Computed values

CoPt$_{3}$Ni$_{2}$ intermetallic [C2/m, monoclinic]
functional: PBEsol+SOC
total magnetic moment per atom: 0.7 μB per atom

Ca$_{3}$OSi [Imma, orthorhombic], S$_{\mathrm{O}}$ center, dopant: S, 8.33%
functional: HSE06
computed largest energy gap near the Fermi level: 0.734 eV
computed ε(lowest unoccupied) − ε(highest occupied): 0.734 eV
experiment: undoped Ca3OSi (Imma): band gap 0.87 eV (powder, diffuse reflectance)